Simulation summary

[HSE06] Ga₂GeS₆Sn (Fdd2): a-axis length = 7.241 Å, b = 45.701 Å, c = 12.006 Å [experiment: a = 7.229, b = 45.366, c = 11.607 Å (298 K, diffraction, on the paper's own axes)]
[r2SCAN+rVV10] rock-salt ClK (Fm3̄m): low-frequency dielectric constant = 4.5 [experiment: static permittivity = 4.7 (sylvite)]
[LDA] szomolnokite (FeSO4·H2O) (C2/c) (remark: in its own antiferromagnetic order): net magnetization = 0.00 μ_B/atom
[optB88-vdW] CeRu2Si2 (I4/mmm): bulk modulus B = 144 GPa